DFT results

We ran rVV10 on ScInSb2S6 [R3m] and found that its volume is 23.8 Å^3/atom.

In the lab, unstrained C (diamond, Fd-3m) shows a smallest direct gap of 7.2 eV (298 K). When C [Fd-3m] (-1.5% uniaxial strain along [110]) is calculated with rSCAN, the theoretical minimum vertical band gap is 5.550 eV.

We ran r²SCAN on In4AsSb3 [No. 25] (-2% biaxial strain in the (001) plane) (remark: without LO-TO splitting) and found that its highest Γ-point phonon frequency is 208 cm-1.

Experiment gives BaSi2 (Pnma) a formation enthalpy of -140 kJ/mol (powder, Knudsen effusion vapour pressures). When SrSi2-type barium disilicide is calculated with MACE-MPA-0 (machine-learned potential), the enthalpy of formation is -0.35 eV/atom.

We ran HSE on Sr2MgBN3 [No. 123] and found that its volume is 15.8 Å^3/atom.

When Sr3CaSe8 [P2] (+1.6% uniaxial strain along [001]) is calculated with TPSSh, the theoretical minimum vertical band gap is 1.350 eV.

When BeHg3S4 [No. 121] is calculated with rVV10, the Hill-averaged shear modulus GH is 19.82 GPa, the Hill Young's modulus EH is 53.61 GPa, the elastic stiffness constant C11 is 77.84 GPa, the elastic stiffness constant C12 is 52.50 GPa and the elastic stiffness constant C13 is 52.30 GPa.

When FeIr7 [No. 225] (at 5 GPa) is calculated with HISS (remark: not the ground state), the spin polarization near EF is 4.40 % and the largest on-site spin moment is 3.786 μ_B.

We ran r²SCAN on BaCu2GeSe4 [No. 23] (+1.5% biaxial strain in the (001) plane) (remark: without LO-TO splitting) and found that its highest Γ-point phonon frequency is 271 cm-1.

We ran r²SCAN on CdSnGeZnO4 [No. 6] (+3% shear strain between [010] and [001]) and found that its theoretical minimum vertical band gap is 1.375 eV.

In the lab, YSeF (Pnma) shows a volume of 21.28 Å³/atom (diffraction). We ran GGA-PBEsol on yttrium fluoroselenide (YSeF) [No. 186] and found that its volume is 20.4 Å^3/atom.

In experiments on unstrained Zn2SiO4 (willemite, R-3), the band gap is 5.4 eV. We ran DD-PBE0 on zinc silicate phase III (+1% biaxial strain in the (010) plane, other dimensions held) and found that its theoretical bandgap energy is 6.28 eV.

We ran TASK on Al3PAs2 [P3m1] and found that its electron effective mass m* is 0.38 m0.

We ran PBEsol+SOC on MoFe3 [No. 139] (remark: doubtful) and found that its density of electronic states g(E) within roughly 0.2 eV on either side of the Fermi level is 1.140 states/eV per atom, its largest on-site spin moment is 0.869 μ_B and its largest absolute orbital contribution to an atom's magnetic moment is 0.031 μ_B.

When PbCdSSe [No. 156] is calculated with r²SCAN, the ρ is 6.286 g/cm^3, the average distance from each atom to its closest neighbor is 2.631 Å, the a-axis lattice constant is 4.267 Å, the lattice parameter c is 7.214 Å and the mean bond length between the Cd site and its 4 nearest neighbours is 2.641 Å.

When Y2O [No. 186] is calculated with r²SCAN (remark: without LO-TO splitting), the highest Γ-point phonon frequency is 321 cm-1.

We ran CHGNet 0.3.0+D3(BJ) (machine-learned potential) on Sr2AsI [No. 166] (+3% uniaxial strain along [1-100], other dimensions held) and found that its E_strain is 4.316 meV per atom and its stress along the uniaxial loading direction (positive for tension) is 1.301 GPa.

When Ga2B2As3Sb [No. 160] is calculated with DFT-LDA, the Hill-averaged shear modulus GH is 63.30 GPa, the Hill Young's modulus EH is 154.3 GPa, the elastic stiffness constant C11 is 178.2 GPa, the elastic stiffness constant C12 is 45.77 GPa, the elastic stiffness constant C13 is 39.91 GPa and the elastic stiffness constant C33 is 217.0 GPa.

When In2GaBP4 [No. 25] is calculated with HSE, the enthalpy of formation is -0.19 eV/atom.

When Fe5NiGa2 [No. 139] is calculated with GGA-PBEsol, the volume is 11.5 Å^3/atom.

We ran PET-OMat-S (machine-learned potential) on Ca2YS3 [No. 164] and found that its elastic stiffness constant C44 is 55.09 GPa, its νH is 0.231, its polycrystalline longitudinal sound velocity is 6.226 km/s, its S-wave velocity of the polycrystalline material is 3.682 km/s and its Debye temperature ΘD from the average sound velocity is 430.8 K.

When In5Al2As7 [R3m] is calculated with HLE16, the theoretical minimum vertical band gap is 0.469 eV.

We ran r2SCAN+rVV10 on Zr2SSeTe2 [No. 156] (-1% biaxial strain in the (0001) plane) and found that its lowest Γ-point phonon frequency excluding acoustic modes (imaginary reported as negative) is 23.84 cm-1.

Experiment gives K3As (P63/mmc) a volume of 36.99 Å³/atom (diffraction). We ran GGA-PBEsol on Na3As-type potassium arsenide and found that its volume is 36.6 Å^3/atom.